Calculated properties

DFT (LDA) run on CoAg2Sb8 in P-1, No. 2, at the lattice parameters of CoNi2Sb8 finished: density of states N(E) averaged over approximately E_F ± 0.4 eV = 0.433 states/eV per atom
DFT (LDA) run on Ca3SeO6 in R-3 finished: formation energy from the elements = -2.61 eV atom⁻¹
AM05 run on Ti6CoAg in I4/mmm finished: density of states N(E) averaged over approximately E_F ± 0.2 eV = 1.098 states/eV per atom
DFT-HSE06 run on NpPd2Ge2 in I4/mmm, No. 139 finished: computed E_gap = 0.00 eV
DFT-r2SCAN run on Ba2TaO4 in I4/mmm, No. 139, +0.8% [001] uniaxial strain finished: mean ε_trans = -0.171 %
TM run on SnGeO3 in Cmcm, No. 63 finished: V/N = 12.4 A^3/atom
DFT-PBEsol run on Ag3AsS4 in Pmn21, No. 31, under 1 GPa pressure finished: V/N = 21.3 A^3/atom [lab value: Ag3AsS4 (Pmn21) at ambient pressure: volume = 22.33 Å³/atom (diffraction)]
revTPSS run on TiNbGa2As2 in P4mm, on the lattice of TiNbSi2As2 finished: computed E_gap = 0.00 eV